First-principles data

Crystal	Symmetry	experimental value	Functional	Volume [Å³/atom]
BaTeO2	C2/m, No. 12	-	HSEsol	22.6
MnCoPt2	P4/mmm, No. 123	-	r²SCAN+rVV10	13.9
KBeAs	P63/mmc, No. 194	-	r²SCAN+rVV10	22.3
Cs2TlF5	C2/m, No. 12	-	r2SCAN	21.5
CrS	I4/mmm, No. 139	CrS (P63/mmc): volume = 14.81 Å³/atom (diffraction)	r²SCAN+rVV10	19.0
ThNi2Si	Cmcm	-	r2SCAN	16.6
ordered NaCuSe0.75S0.25	P-6m2, No. 187	-	r2SCAN	19.4
NiMnCl4	P21212, No. 18	-	r²SCAN+U	20.9